DFT results

PBEsol gives InGa2Sb3(100) (I-4m2, No. 119) (4.4 Å slab) an electron affinity (EA) of 4.05 eV. HSE06 predicts that a (001) film of ZrO2 (about 8 Å thick, with selenium in place of the outermost oxygen) has an electron affinity (EA) of 4.70 eV. HSE06 gives YScN2(110) (P4/mmm, No. 123) (7.1 Å slab) an electron affinity (EA) of 2.55 eV. HSE06@PBE gives a sheet of InGaSeTe (Cm) (1 layer) (remark: doubtful) an electron affinity (EA) of 3.98 eV. optB88-vdW predicts that a (010) film of HfSnO4 (t_film ≈ 7 Å, surface ∥ parent {100}_tet, S replacing the outermost O) has an electron affinity (EA) of 5.76 eV. PBE0@PBE predicts that a sheet of alpha-GeS (N = 2 layers) has an electron affinity (EA) of 2.86 eV. In the lab, GeS (Pnma) shows an electron affinity of 4.11 eV (photoemission ionisation energy minus band gap). PBE0@PBE gives a sheet of Si3H (with Cl for the outermost H) an electron affinity (EA) of 4.20 eV. HSE06@PBE gives the (11-20) surface of La2O2Se (P-3m1) (8.1 Å film) an electron affinity (EA) of 1.38 eV. r²SCAN+rVV10 gives a sheet of Sb6Se2Te7 (C2/m, No. 12) (N = 2 layers) an electron affinity (EA) of 4.40 eV. LDA predicts that a sheet of WMoTe4 (Cm) (1 layer) has an electron affinity (EA) of 4.02 eV. r2SCAN gives the (11-20) surface of CuPt-ordered InGaP2 (R3m) (6.0 Å film) an electron affinity (EA) of 4.71 eV. r²SCAN+D3(BJ) predicts that a sheet of WSeTe (Pm, No. 6) (1L) has an electron affinity (EA) of 3.66 eV. PBEsol predicts that TiO2(001) (Pnma, No. 62) (4.5 Å slab) has an electron affinity (EA) of 4.19 eV. In experiments on TiO2 (phase not stated), the electron affinity is 3.9 eV. HSE06 predicts that Ga2AlAs3(11-20) (P3m1, No. 156) (6.0 Å slab) has an electron affinity (EA) of 4.72 eV. r2SCAN gives Na2TeO3(100) (Pma2, No. 28) (5.3 Å slab) an electron affinity (EA) of 0.94 eV. rev-vdW-DF2 predicts that a sheet of GeBiSbSe4 (R3m, No. 160) (1L) (remark: doubtful) has an electron affinity (EA) of 5.07 eV. HSE06@PBE predicts that the (11-20) surface of CdZnSe2 (R3m) (6.2 Å film) has an electron affinity (EA) of 3.69 eV. LDA gives rutile-type SiO2(001) (12.1 Å slab) an electron affinity (EA) of 4.32 eV. Experiment gives SiO2 (phase not stated) an electron affinity of 0.9 eV. rev-vdW-DF2 predicts that Ga3AlN3P(010) (Cm, No. 8) (8.3 Å slab) has an electron affinity (EA) of 4.07 eV. PBE predicts that Si2N2O(010) (Cmc2_1, No. 36) (5.5 Å slab) has an electron affinity (EA) of 3.80 eV. PBE0@PBE gives 3C-SiC(110) (film thickness: 7.7 Å, termination: H) an electron affinity (EA) of 2.39 eV. PBE predicts that a sheet of ordered GaTe0.75S0.25 (remark: doubtful) has an electron affinity (EA) of 4.37 eV. PBE predicts that the (100) surface of MgSb2O6 (P42/mnm) (7.1 Å film) has an electron affinity (EA) of 6.46 eV. HSE06 predicts that a sheet of Tl2O (R-3m, No. 166) (1L) has an electron affinity (EA) of 3.80 eV. LDA predicts that a sheet of alpha-SnO (P4/nmm, No. 129) (N = 2 layers) has an electron affinity (EA) of 3.72 eV. As measured, SnO (P4/nmm) has an electron affinity of 3.8 eV (printed film about 4 nm thick, UPS). HSE06@PBE predicts that the (100) surface of Ba2CaB2O6 (C2/m) (4.2 Å film) has an electron affinity (EA) of 1.18 eV. HSE03 gives the (11-20) surface of Pb2SnS2Te (P3m1) (4.3 Å film) an electron affinity (EA) of 3.19 eV. PBE predicts that ordered In0.6Ga0.4P0.2As0.8(100) (Imm2, No. 44) (8.4 Å slab) has an electron affinity (EA) of 4.04 eV. r2SCAN gives GeSi2(010) (Imm2, No. 44) (film thickness: 5.9 Å, termination: H) an electron affinity (EA) of 3.27 eV. HSE06@PBE gives ZrS2(001) (P2_1/c, No. 14) (6.2 Å slab) an electron affinity (EA) of 4.80 eV. PBEsol+D3(BJ) gives tetragonal SiS2(110) (14.0 Å slab) an electron affinity (EA) of 4.33 eV. PBE+D3 predicts that aragonite-type LaBO3(010) (10.2 Å slab) has an electron affinity (EA) of 2.33 eV.